Calculations on Ru2FeSn [Fm-3m, cubic] (under biaxial strain of +1.2% in the (001) plane) with DFT-PBEsol yield a net magnetic moment of 1.03 μB per atom. In the lab, unstrained Ru2FeSn (Heusler, Fm-3m) shows a saturation moment per atom of 0.825 μB (77 K, in a field of 7 kOe).
With DFT (LDA), we obtain for Cu3Au-type HfRh3 (10 GPa) a density of states within about 0.2 eV of the Fermi level of 0.811 states/eV per atom and a mean Fermi velocity of 4.623 10⁵ m/s.
With MACE-MPA-0 (machine-learned potential), we obtain for Na2SrGeS4 [I-42m, tetragonal] (uniaxial strain ∥ [001]: -1.5%) an energy relative to the unstrained cell of 0.870 meV/atom and a uniaxial stress, positive in tension of -0.769 GPa.
Calculations on Zr2Mo5CrN8 [P2/m, monoclinic] (6 GPa) with DFT-PBEsol yield a density of states within about 0.4 eV of the Fermi level of 0.440 states/eV per atom.
Calculations on Zr3SiO8 [Pmmm, orthorhombic] with DFT-PBEsol yield a calculated smallest direct gap of 1.425 eV.
Calculations on brannerite-type CdV2O6 (under biaxial strain of +2% in the (010) plane) with AM05 yield a mean electron effective mass of 1.65 electron masses.
Calculations on GeGa2S4 [I-4m2] with DFT (LDA) yield a formation energy of -0.48 eV per atom.
With DFT-r2SCAN, we obtain for B2 CoAl [Pm-3m, cubic] (9 GPa) a lattice constant a of 2.783 Å, a density of 6.622 g/cm³, a mean distance to the nearest neighbour of 2.410 Å, a shortest distance from Co to its first shell of neighbours of 2.410 Å, a longest distance from Co to its first shell of neighbours of 2.410 Å and a change in volume of -4.051 %. In experiments on CoAl (CsCl type, Pm-3m) at ambient pressure, a = 2.86 Å. In experiments on CoAl (B2, Pm-3m) at ambient pressure, the density is 6.14 g/cm³ (from lattice parameters).
With DFT-PBEsol, we obtain for ilmenite-type MgGeO3 (2.5 GPa) a volume of 9.6 Å³ per atom. Experiment gives MgGeO3 (R-3) at ambient pressure a volume of 9.67 Å³/atom (diffraction).
Calculations on perovskite-type CdVO3 with DFT (LDA) (remark: doubtful) yield a volume of 10.2 Å³ per atom.
With DFT (LDA), we obtain for a two-dimensional (2D) nanosheet of In6Se5S a calculated band gap of 1.78 eV.
With PET-MAD-S 1.6 (machine-learned potential), we obtain for rutile TiO2 [P42/mnm, tetragonal] (4.5 GPa) a volume of 10.2 Å³ per atom. When TiO2 (P42/mnm) at ambient pressure is measured, the volume is 10.41 Å³/atom (diffraction).